1. ordered GaAs0.75Sb0.25 in No. 8: PBEsol formation energy -0.23 eV/atom
2. 2H-MoSSe in No. 186, (0001) biaxial strain, ε∥ = +1.5%: r2SCAN calculated widest gap near the Fermi level 0.761 eV, calculated gap between filled and empty levels 0.761 eV [expt.: MoSSe (P3m1): optical gap = 1.68 eV (film, 1 layer, photoluminescence)]
3. LuSH in No. 129, neutral H-site vacancy (VH), 24-atom supercell: RPBE (remark: doubtful: the moment doesn't fit the electron count, so bands are partly filled on this k-mesh) net spin moment of the cell 0.852 μB, largest spin moment on one atom 0.039 μB
4. c-boron nitride, (110) facet, slab thickness = 11.5 Å: PET-MAD-S 1.6 (machine-learned potential) surface energy 2.89 J/m2